DFT results

Task: estimate the r2SCAN meta-GGA result for PdO2 [P42/mnm] (no spin).
Answer: volume per atom 10.7 Å^3/atom

Task: estimate the r2SCAN+U+rVV10 result for FeRhO2(SO4) [P-1].
Answer: volume per atom 10.9 Å^3/atom

Q: What does r2SCAN+rVV10 give for B2O2S [P1]?
A: The volume per atom is 15.6 Å^3/atom.

In the lab, ZnSiO3 (C2/c) shows a volume of 11.05 Å³/atom (diffraction).
Q: What does r2SCAN meta-GGA give for ZnSiO3 [P212121]?
A: The volume per atom is 12.7 Å^3/atom.

Task: estimate the r2SCAN meta-GGA result for Zn2Au2O3 [C2/m].
Answer: volume per atom 13.4 Å^3/atom

Task: estimate the r2SCAN+rVV10 result for Ti4Te5 [C2/c].
Answer: volume per atom 24.4 Å^3/atom

Q: What does HSE06 hybrid DFT give for Cs2MgGe4 [Imm2]?
A: The volume per atom is 41.9 Å^3/atom.

As measured, CaC2 (P-1) has a volume of 16.32 Å³/atom (diffraction).
Task: estimate the r2SCAN meta-GGA result for CaC2 [P42/mnm].
Answer: volume per atom 17.2 Å^3/atom

In experiments on BiMo2O7(O3) (P21/m), the volume is 14.95 Å³/atom (diffraction).
Task: estimate the r2SCAN+rVV10 result for BiMo2O7(O3) [P21/m].
Answer: volume per atom 14.1 Å^3/atom

Q: What does r2SCAN+U give for Al2RuVO6 [R3]?
A: The volume per atom is 9.3 Å^3/atom.

Q: What does r2SCAN+rVV10 give for BiCu4O4 [P1]?
A: The volume per atom is 13.4 Å^3/atom.

Task: estimate the r2SCAN meta-GGA result for CaCdVO3Te [P21].
Answer: volume per atom 20.6 Å^3/atom

Q: What does r2SCAN meta-GGA give for Mn5Ir3Pd4 [P4/mmm]?
A: The volume per atom is 14.3 Å^3/atom.

Task: estimate the r2SCAN+rVV10 result for TaNb2Se5 [P1].
Answer: volume per atom 20.5 Å^3/atom

Task: estimate the r2SCAN+rVV10 result for RhGa3P2 [Cmc21].
Answer: volume per atom 16.4 Å^3/atom

Q: What does r2SCAN+rVV10 give for La2RuZn2Si3 [Amm2]?
A: The volume per atom is 19.6 Å^3/atom.

Q: What does r2SCAN meta-GGA give for TiW2Mn [F-43m]?
A: The volume per atom is 14.9 Å^3/atom.

Q: What does HSE06 hybrid DFT give for CaCuO2 [P4/mmm]?
A: The volume per atom is 11.8 Å^3/atom.

Task: estimate the r2SCAN meta-GGA result for Al3B7O12N2 [P3m1].
Answer: volume per atom 8.0 Å^3/atom

Q: What does r2SCAN+rVV10 give for VCu3P2 [P21/m]?
A: The volume per atom is 13.1 Å^3/atom.

Experiment gives Ag2SiO3 (P212121) a volume of 13.35 Å³/atom (diffraction).
Task: estimate the r2SCAN meta-GGA result for Ag2SiO3 [Cmc21].
Answer: volume per atom 13.4 Å^3/atom

Task: estimate the r2SCAN meta-GGA result for SrMo2SnAs6 [P-1].
Answer: volume per atom 21.8 Å^3/atom

Q: What does r2SCAN meta-GGA give for SrW2O7 [P-1]?
A: The volume per atom is 14.5 Å^3/atom.

Task: estimate the r2SCAN meta-GGA result for Mg2Nb3VN6 [P63/mcm].
Answer: volume per atom 10.0 Å^3/atom

Q: What does r2SCAN meta-GGA give for La2Ge2VN5 [C2/c]?
A: The volume per atom is 16.4 Å^3/atom.

Task: estimate the r2SCAN meta-GGA result for SrCa4Si2 [Pmc21].
Answer: volume per atom 31.4 Å^3/atom

Task: estimate the r2SCAN meta-GGA result for Ba2LaTc2O6N [I4/mmm].
Answer: volume per atom 14.3 Å^3/atom

Task: estimate the r2SCAN+rVV10 result for wurtzite BeTe (non-spin-polarized).
Answer: volume per atom 22.4 Å^3/atom

Q: What does r2SCAN meta-GGA give for AlGe2N3 [Pmn21]?
A: The volume per atom is 13.0 Å^3/atom.

Task: estimate the r2SCAN+rVV10 result for Mo2Se5 [P1].
Answer: volume per atom 22.1 Å^3/atom

Q: What does r2SCAN meta-GGA give for Mn4Ni3Cu8Au [P4/mmm]?
A: The volume per atom is 12.3 Å^3/atom.

Task: estimate the r2SCAN+rVV10 result for PtVSbS6 [P2/m].
Answer: volume per atom 20.5 Å^3/atom